First-principles data

Crystal & Symmetry & Case & Theory & Remark & Result & measured \\
\hline
PaSr2P3 & C2/m & - & r²SCAN+rVV10 & - & calculated hydrostatic band-gap deformation potential (∂E_g/∂ ln V) 2.18 eV; pressure derivative of the band gap -32.2 meV per GPa; calculated dE_g^dir/d ln V 2.31 eV & - \\
Zn2Au2Cs & I4/mmm & - & r2SCAN & - & D_calc 7.83 g/cm³; E_compound − E_competing phases 110 meV/atom; E_coh 2.26 eV atom⁻¹; DOS(E_F) 0.27 per eV per atom & - \\
zinc-blende Ge0.5Si0.5 & F-43m & temperature: 300 & r2SCAN & - & lattice thermal conductivity along the c axis at 300 K (BTE, r2SCAN) 136.61 W/m-K; relative increase in r²SCAN κ_lat at T = 300 K on removing phonon-isotope scattering 50.8 % & - \\
As2SeS2 & C2/m & - & HSE06 & - & calculated bandgap energy 1.42 eV & As2SeS2 (amorphous): optical gap 1.79 eV (298 K, photon energy where absorption coefficient is about 8 cm-1, optical transmission) \\
β-B2O3 & Cmc21 & - & HSE06 & - & calculated minimum direct band gap 10.89 eV; D_calc 3.11 g/cm³; E_compound − E_competing phases 15 meV/atom & density 3.11 g/cm³ (B2O3-II) \\
Fe2MgF6 & Pnnm & - & r²SCAN+U & - & ΔH_f -2.89 eV atom⁻¹ & - \\
Zr2MoTe2 & I4/mmm & - & optB86b-vdW & - & ΔH_f -0.59 eV atom⁻¹ & - \\
W5O14 & Cmmm & - & r2SCAN & - & modulus of rigidity (G) 102 GPa; tensile modulus 265 GPa & - \\
SiP & I4/m & (110) slab & r2SCAN & may be polar & E_surf 0.65 J/m^2 & - \\
C11b NbSi2 & - & - & PBEsol & - & modulus of rigidity (G) 138 GPa; tensile modulus 332 GPa & NbSi2 (P6222): shear modulus 153.2 GPa (single crystal, resonant ultrasound spectroscopy), Young's modulus 362.8 GPa (single crystal, resonant ultrasound spectroscopy) \\
AuIrBa3Ra3 & R3 & - & r2SCAN & - & ΔH_f -0.33 eV atom⁻¹ & - \\
Al8ZnNi6Tb2Si & Cmmm & - & r2SCAN & - & bulk modulus 130 GPa & - \\
Ga2AuNaTe4 & I-4 & - & r²SCAN+rVV10 & - & D_calc 5.75 g/cm³; E_compound − E_competing phases 88 meV/atom; E_coh 3.04 eV atom⁻¹ & - \\
sulvanite Cu3NbTe4 & P-43m & temperature: 900, bands: hse06, carriers: electrons, doping: 19 & strained cells' stresses (r²SCAN) & - & longitudinal elastic constant supplied to AMSET 65 GPa & - \\
CuAu-I-type IrMn & - & - & r²SCAN, from the Fermi surface & - & mean free-carrier plasma frequency ω_pl 5.13 eV & - \\
Cr3VSiB4 & Imm2 & spin-orbit: if heavy & r2SCAN & - & electrical resistivity of a square nanowire 8 nm wide at 300 K (r2SCAN, with any SOC correction) 33.3 μΩ-cm & - \\